zinc-blende GaBi (F-43m)
functional: PBEsol+D3(BJ)
Poisson's ratio (Hill average): 0.300
longitudinal speed of sound in a polycrystal: 3.176 km/s
transverse speed of sound in a polycrystal: 1.698 km/s
elastic Debye temperature: 180.7 K

Ag (No. 225)
functional: optB86b-vdW
Poisson's ratio (Hill average): 0.365
longitudinal speed of sound in a polycrystal: 3.786 km/s
transverse speed of sound in a polycrystal: 1.745 km/s
elastic Debye temperature: 227.1 K
measured: Poisson's ratio 0.37 (fcc, 298 K), longitudinal speed of sound 3.6 km/s (isotropic), transverse speed of sound 1.59 km/s (293 K, isotropic solid), Debye temperature 225 K (fcc)

gray tin (Sn)
functional: rev-vdW-DF2
Poisson's ratio (Hill average): 0.256
Vickers hardness (empirical estimate): 2.932 GPa
longitudinal speed of sound in a polycrystal: 3.353 km/s
transverse speed of sound in a polycrystal: 1.920 km/s
elastic Debye temperature: 189.9 K
measured: Debye temperature 210 K (gray, calorimetric, low-temperature limit); Sn (I41/amd): Poisson's ratio 0.36, Vickers hardness 5 kgf/mm², transverse speed of sound 1.67 km/s (293 K, isotropic solid); Sn (phase not stated): longitudinal speed of sound 3.32 km/s (plate (bulk) velocity)

Cl2Pb (No. 225)
functional: PBEsol
Poisson's ratio (Hill average): 0.367
longitudinal speed of sound in a polycrystal: 3.299 km/s
transverse speed of sound in a polycrystal: 1.513 km/s
elastic Debye temperature: 167.9 K
measured: Cl2Pb (orthorhombic, Pnma): Poisson's ratio 0.342 (single crystal, 298 K, isotropic Hill average from single-crystal elastic constants, Brillouin scattering), longitudinal speed of sound 2.698 km/s (298 K, isotropic Hill average from single-crystal constants, Brillouin scattering elastic constants), transverse speed of sound 1.323 km/s (298 K, isotropic Hill average from single-crystal constants, Brillouin scattering elastic constants), Debye temperature 148.7 K (298 K, from elastic constants, from Hill average velocities, Brillouin scattering elastic constants)

cubic O3SrZr
functional: PBE
Poisson's ratio (Hill average): 0.251
longitudinal speed of sound in a polycrystal: 7.305 km/s
transverse speed of sound in a polycrystal: 4.214 km/s
elastic Debye temperature: 568.7 K
measured: O3SrZr (Pnma): Poisson's ratio 0.25

rock-salt ScN (Fm-3m)
functional: PBE+rVV10L
Poisson's ratio (Hill average): 0.190
longitudinal speed of sound in a polycrystal: 9.872 km/s
transverse speed of sound in a polycrystal: 6.108 km/s
elastic Debye temperature: 890.1 K
measured: Debye temperature 721 K

cubic perovskite AlBiO3
functional: r²SCAN
Poisson's ratio (Hill average): 0.244
longitudinal speed of sound in a polycrystal: 6.572 km/s
transverse speed of sound in a polycrystal: 3.825 km/s
elastic Debye temperature: 575.0 K

spinel Cr2MgS4, at 5 gigapascals
functional: r²SCAN+rVV10
Poisson's ratio (Hill average): 0.376
longitudinal speed of sound in a polycrystal: 6.713 km/s
transverse speed of sound in a polycrystal: 2.993 km/s
elastic Debye temperature: 385.5 K

BiNiSc (No. 216), constrained to the ScNiSb lattice
functional: PBEsol+U
Poisson's ratio (Hill average): 0.278
longitudinal speed of sound in a polycrystal: 4.860 km/s
transverse speed of sound in a polycrystal: 2.694 km/s
elastic Debye temperature: 341.4 K

KH (Fm-3m)
functional: PBEsol
Poisson's ratio (Hill average): 0.199
longitudinal speed of sound in a polycrystal: 4.432 km/s
transverse speed of sound in a polycrystal: 2.716 km/s
elastic Debye temperature: 318.5 K

HfO6PbSr2 (No. 225)
functional: PBE
Poisson's ratio (Hill average): 0.279
longitudinal speed of sound in a polycrystal: 5.640 km/s
transverse speed of sound in a polycrystal: 3.124 km/s
elastic Debye temperature: 421.0 K

zinc blende InP
functional: r²SCAN
Poisson's ratio (Hill average): 0.262
Vickers hardness (empirical estimate): 5.262 GPa
longitudinal speed of sound in a polycrystal: 4.791 km/s
transverse speed of sound in a polycrystal: 2.722 km/s
elastic Debye temperature: 305.1 K
measured: Poisson's ratio 0.36, Knoop hardness 535 kgf/mm² (zincblende, 300 K), longitudinal speed of sound 5.13 km/s, transverse speed of sound 3.08 km/s, Debye temperature 321 K

cubic Br3CsSn (No. 221)
functional: PBE+SOC
Poisson's ratio (Hill average): 0.308
longitudinal speed of sound in a polycrystal: 2.786 km/s
transverse speed of sound in a polycrystal: 1.467 km/s
elastic Debye temperature: 141.3 K

TlCl (Fm-3m)
functional: PBE
Poisson's ratio (Hill average): 0.330
longitudinal speed of sound in a polycrystal: 2.202 km/s
transverse speed of sound in a polycrystal: 1.109 km/s
elastic Debye temperature: 113.6 K
measured: TlCl (CsCl type, Pm-3m): longitudinal speed of sound 2.276 km/s (300 K, Hill average from single-crystal constants, ultrasonic pulse), transverse speed of sound 1.147 km/s (300 K, Hill average from single-crystal constants, ultrasonic pulse); TlCl (Pm-3m): Poisson's ratio 0.33; TlCl (cubic, Pm-3m): Debye temperature 126 K (single crystal)

InAlO3 (Pm-3m)
functional: PBE
Poisson's ratio (Hill average): 0.302
longitudinal speed of sound in a polycrystal: 6.814 km/s
transverse speed of sound in a polycrystal: 3.627 km/s
elastic Debye temperature: 555.1 K

zinc-blende CdTe (F-43m)
functional: PBEsol
Poisson's ratio (Hill average): 0.348
longitudinal speed of sound in a polycrystal: 3.214 km/s
transverse speed of sound in a polycrystal: 1.553 km/s
elastic Debye temperature: 160.0 K
measured: Poisson's ratio 0.4, longitudinal speed of sound 3.4 km/s (zincblende, 300 K), transverse speed of sound 1.7 km/s (zincblende, 300 K), Debye temperature 160 K (zincblende, calorimetric, low-temperature limit)

GeO3Zr (No. 221)
functional: LAK
Poisson's ratio (Hill average): 0.308
longitudinal speed of sound in a polycrystal: 7.286 km/s
transverse speed of sound in a polycrystal: 3.835 km/s
elastic Debye temperature: 526.0 K

La3Pb (Pm-3m)
functional: PBEsol
Poisson's ratio (Hill average): 0.272
longitudinal speed of sound in a polycrystal: 3.076 km/s
transverse speed of sound in a polycrystal: 1.722 km/s
elastic Debye temperature: 181.8 K

B1 InN, constrained to the ScN lattice
functional: PBEsol
Poisson's ratio (Hill average): 0.292
longitudinal speed of sound in a polycrystal: 7.214 km/s
transverse speed of sound in a polycrystal: 3.907 km/s
elastic Debye temperature: 581.5 K
measured: unstrained InN (wurtzite, P63mc): Debye temperature 660 K (calorimetric, calorimetry)

cubic O3PbTi, constrained to the BaTiO3 lattice
functional: PBE
Poisson's ratio (Hill average): 0.266
longitudinal speed of sound in a polycrystal: 5.740 km/s
transverse speed of sound in a polycrystal: 3.243 km/s
elastic Debye temperature: 456.1 K
measured: unstrained O3PbTi (phase not stated): Poisson's ratio 0.2 (approximate, ceramic with O3PbTi main phase); unstrained O3PbTi (P4mm): Debye temperature 337 K (polycrystal, calorimetric, specific heat)

CsMgF3 (Pm-3m)
functional: r²SCAN
Poisson's ratio (Hill average): 0.255
longitudinal speed of sound in a polycrystal: 5.233 km/s
transverse speed of sound in a polycrystal: 2.999 km/s
elastic Debye temperature: 405.3 K

Cl6Cs2Ta (No. 225)
functional: PBE
Poisson's ratio (Hill average): 0.288
longitudinal speed of sound in a polycrystal: 2.035 km/s
transverse speed of sound in a polycrystal: 1.111 km/s
elastic Debye temperature: 115.0 K

TlPbI3 (Pm-3m)
functional: r²SCAN
Poisson's ratio (Hill average): 0.334

Ge3N4 (I-43d)
functional: r²SCAN
Poisson's ratio (Hill average): 0.270
Vickers hardness (empirical estimate): 16.91 GPa
longitudinal speed of sound in a polycrystal: 7.851 km/s
transverse speed of sound in a polycrystal: 4.405 km/s
elastic Debye temperature: 651.2 K
measured: Ge3N4 (γ, spinel, Fd-3m): Vickers hardness 28 GPa